| crystal | space group | method | volume per atom [Å^3/atom] | measured |
|---|---|---|---|---|
| CeS₂ | Fm-3m, No. 225 | PET-OMat-S (machine-learned potential) | 23.5 | CeS2 (Pnma): volume = 22.42 Å³/atom (diffraction) |